Ga4NP2Sb (space group #115)
functional: DFT-PBE
D(E) averaged from about 0.2 eV below to about 0.2 eV above EF: 0.115 states/eV per atom

rock-salt NaF (space group Fm-3m), +4.5% shear strain between [001] and [110]
functional: DFT-PBE
energy relative to the unstrained structure: 2.194 meV atom⁻¹
shear stress σs: 1.189 GPa

tetragonal germanium disulphide (space group #122), (110)-plane biaxial strain: -0.5%
functional: DFT-PBEsol
orientationally averaged effective hole mass (harmonic average): 0.571 m0
energy relative to the unstrained structure: 0.268 meV atom⁻¹
⟨σ∥⟩ (tension positive): -0.214 GPa

Al3GaO6 (space group #8), +1% strain applied along the [100] axis
functional: DFT-PBE
length of lattice vector a: 12.22 Å
lattice constant b: 2.976 Å
unit-cell parameter c: 5.706 Å
ρ: 4.065 g cm⁻³
mean nearest-neighbour distance: 1.812 Å
minimum first-shell coordination distance d_min of O: 1.774 Å

GaTlIn2Te4 (space group #23), (100)-plane biaxial strain: -1.2%
functional: PET-OMat-S (machine-learned potential)
energy relative to the unstrained structure: 0.986 meV atom⁻¹
⟨σ∥⟩ (tension positive): -0.420 GPa

AlInCu2O4 (space group #166)
functional: MACE-MPA-0 (machine-learned potential)
bulk elastic modulus: 130 GPa

TaSiCSn (space group #25)
functional: PET-MAD-S 1.6 (machine-learned potential)
mean atomic volume: 17 A^3/atom

Na3ClI2 (space group #164), (0001)-plane biaxial strain: -1.5%
functional: DFT-PBE
length of lattice vector a: 4.353 Å
unit-cell parameter c: 10.97 Å
ρ: 3.303 g cm⁻³
mean nearest-neighbour distance: 3.071 Å
minimum first-shell coordination distance d_min of I: 3.192 Å
largest I–ligand distance in the first coordination shell: 3.195 Å

RhAl (rhodium aluminide) (space group #166)
functional: DFT-PBEsol
mean atomic volume: 14 A^3/atom

Ba2CaWO6 (barium calcium tungsten oxide) (space group #87)
functional: WC
theoretical direct gap Eg,dir: 2.948 eV
expt.: optical gap 3.6 eV (at room temperature, from the onset of optical absorption)

Mn2ZnSe4 (space group #227)
functional: DFT-PBE
ρ: 5.358 g cm⁻³
mean nearest-neighbour distance: 2.507 Å
length of lattice vector a: 10.68 Å
average distance from the Se site to its 4 nearest neighbors: 2.552 Å
expt.: a = 10.9 Å (spinel)

Cd3Hg2Te5 (space group R3m), +1% biaxial strain in the (100) plane
functional: Stillinger-Weber (force field)
energy relative to the unstrained structure: 1.554 meV atom⁻¹
⟨σ∥⟩ (tension positive): 0.723 GPa

In2GaAlN4 (space group P3m1)
functional: DFT-PBEsol
length of lattice vector a: 3.330 Å
unit-cell parameter c: 10.95 Å
ρ: 6.036 g cm⁻³
mean nearest-neighbour distance: 1.973 Å

ZrRuB (space group P-62m)
functional: PET-MAD-S 1.6 (machine-learned potential)
mean atomic volume: 13 A^3/atom

TaHfSiO6 (space group #44)
functional: DFT-PBEsol
mean atomic volume: 10 A^3/atom

In2AlP3 (space group I-4m2), on the lattice of In2AlAs3
functional: DFT-PBE
orientationally averaged effective hole mass (harmonic average): 0.110 m0
GH: 32.52 GPa
modulus of elasticity (Hill average): 75.58 GPa
c11: 85.54 GPa
c12: 5.71 GPa

AlB12C2 (space group #166)
functional: PET-OMAD-S (machine-learned potential)
bulk elastic modulus: 193 GPa

GaB5P6 (space group #157)
functional: DFT-PBE
ΔEf: -0.3 eV/atom

RbMnBi (space group P4/nmm)
functional: DFT-r2SCAN
total magnetic moment per atom: 0.0 μ_B/atom

HfFeTlF7 (space group #63)
functional: PBE+U
length of lattice vector a: 6.632 Å
lattice constant b: 11.16 Å
unit-cell parameter c: 8.297 Å

Pb2SSe (space group #166), +3% strain applied along the [0001] axis
functional: AM05
theoretical Eg: 0.3 eV
expt.: unstrained PbS0.5Se0.5 (alloy, Fm-3m): band gap 0.33 eV (300 K)

Sn8AuSb (space group #21)
functional: DFT-PBEsol
ΔEf: 0.0 eV/atom

Ni3Pd (space group #123), -3.6% strain applied along the [110] axis
functional: revPBE
total magnetic moment per atom: 0.6 μ_B/atom
expt.: unstrained Ni0.75Pd0.25 (alloy, Fm-3m): saturation moment per atom 0.59 μB

InVO4 (space group Cmmm)
functional: revPBE
mean atomic volume: 12 A^3/atom
expt.: InVO4 (Cmcm): volume 13.53 Å³/atom (diffraction)